DFT results

hexagonal Na2SeO (P-6m2), at a pressure of 10 GPa | HSE06@PBE | calculated minimum direct band gap: 1.207 eV
GaAlBN3 (Cmcm) | r²SCAN+rVV10 | calculated minimum direct band gap: 2.762 eV
orthorhombic HfZrO4 (Cmmm), ε_biax = +1% in the (001) plane | GW (G0W0 from PBE) | calculated minimum direct band gap: 5.068 eV
trigonal MgIn2H8 (P-3m1) | r²SCAN+rVV10 | calculated minimum direct band gap: 4.021 eV
HfGeO4 (P-4m2) | GW (G0W0 from PBE) | calculated minimum direct band gap: 1.990 eV
rhombohedral H2PbMoO6 (R-3) | HSE06@PBE | calculated minimum direct band gap: 2.222 eV
monoclinic Ga3AlB2N6 (Cm), at a pressure of 4 GPa | HSE06@PBE | calculated minimum direct band gap: 4.314 eV
monoclinic ScAlN2 (C2/m), ε_biax = +3% in the (001) plane | mBJ | calculated minimum direct band gap: 2.424 eV
trigonal Ga4TeSe3 (P-3m1) | HSE06@PBE | calculated minimum direct band gap: 1.343 eV
zinc-blende ZnS (F-43m) | GW (G0W0 from LDA) | calculated minimum direct band gap: 3.390 eV [experiment: band gap = 3.54 eV (sphalerite, 298 K)]
MgGeO3 (P4mm) | GW (G0W0 from LDA) | calculated minimum direct band gap: 4.508 eV [experiment: MgGeO3 (Pbca): optical gap = 5.68 eV (polycrystal, 295 K, diffuse reflectance)]
tetragonal Pb3ZrTi2O9 (P4/mmm) | B3LYP | calculated minimum direct band gap: 3.365 eV
rhombohedral Mg2HfSiO6 (R3) | HSE03 | calculated minimum direct band gap: 6.518 eV
trigonal CaBe2As2 (P-3m1), uniaxial strain ε = -2% along [0001] | PBEsol | calculated minimum direct band gap: 1.596 eV
In2Te3, atomically thin sheet | PBE+D3 | calculated minimum direct band gap: 0.809 eV
tetragonal La2ScAlO6 (P4/mmm) | B3LYP | calculated minimum direct band gap: 4.832 eV